When Cu2CdSiS4 (No. 121) is calculated with HSE06, the volume is 19.4 Å³/atom. Experimentally, Cu2CdSiS4 (Pmn21) has a volume of 19.24 Å³/atom (diffraction). We ran r2SCAN on Sc5NbRu6 (No. 71) and found that its volume is 16.2 Å³/atom. We ran r2SCAN+rVV10 on BeCdSn2Sb4 (I-42m) and found that its volume is 30.8 Å³/atom. We ran r2SCAN on ScHf (No. 51) and found that its volume is 23.1 Å³/atom. When Sb4SiTe7 (P-3m1) is calculated with r2SCAN+D4, the volume is 31.5 Å³/atom. We ran r2SCAN on double perovskite Ba2MgWO6 and found that its volume is 13.3 Å³/atom. Experimentally, it has a volume of 13.32 Å³/atom (diffraction). We ran r2SCAN on LaF3 (No. 194) and found that its volume is 13.8 Å³/atom. In experiments on it, the volume is 13.70 Å³/atom (diffraction). We ran HSE06 on dolomite-type SrSn(BO3)2 (R-3) and found that its volume is 11.9 Å³/atom. As measured, it has a volume of 11.82 Å³/atom (diffraction). We ran r2SCAN on Ti2WGa (P4/mmm) and found that its volume is 15.8 Å³/atom. We ran r2SCAN+rVV10 on Hg2CdSe3 (No. 9) and found that its volume is 28.8 Å³/atom. We ran r2SCAN on NaCuZrS3 (No. 62) and found that its volume is 20.0 Å³/atom. We ran r2SCAN on Li3In2 (No. 166) and found that its volume is 18.9 Å³/atom. In the lab, it shows a volume of 19.18 Å³/atom (diffraction).